Lattice constant c: theory against experiment

FeHfF6 (R-3): calculated: DFT-PBEsol 13.95 Å | expt.: 14.03 Å (LiSbF6 type, low-temperature form, at or below 258 K)
Hf2Au (I4/mmm): calculated: revTPSS 11.56 Å; DFT-PBE 11.71 Å; OFR2 11.58 Å; optB88-vdW 11.64 Å; DFT-PBEsol 11.55 Å; DFT (LDA) 11.42 Å; DFT (r2SCAN) 11.67 Å; MS2 11.53 Å | expt.: 11.606 Å (C11b)
YbOCl (R-3m): calculated: HSE06+D3 27.91 Å; r2SCAN+D3(BJ) 27.38 Å | expt.: 27.84 Å (powder, X-ray diffraction); 27.78 Å (powder X-ray diffraction)
hexagonal RbMgF3: calculated: DFT-PBEsol 14.22 Å | expt.: 14.209 Å (6-layer polytype, single crystal, 301 K, single-crystal X-ray diffraction); 14.259 Å (6L hexagonal perovskite)
GdNiAl4Ge2 (R-3m): calculated: DFT-PBEsol 30.73 Å | expt.: 30.973 Å (polycrystal, Guinier powder X-ray diffraction); 30.978 Å (295 K, powder XRD)
EuNi9Ge4 (I4/mcm): calculated: PBE+U 11.81 Å | expt.: 11.793 Å (CeNi8.5Si4.5 type)
chalcopyrite CuInS2: calculated: PBE0 11.19 Å; DFT (r2SCAN) 11.13 Å; DFT-PBEsol 11.05 Å; rev-vdW-DF2 11.18 Å; SCAN 11.1 Å; DFT-PBE 11.24 Å; DFT (LDA) 10.93 Å; optB86b-vdW 11.16 Å | expt.: 11.05 Å (tetragonal); 11.08 Å (chalcopyrite, 298 K); 11.141 Å (chalcopyrite); 11.06 Å (experimental value quoted from Hahn et al.)
Ag3BO3 (R-3c): calculated: DFT-PBE 14.45 Å | expt.: 13.512 Å (diffraction)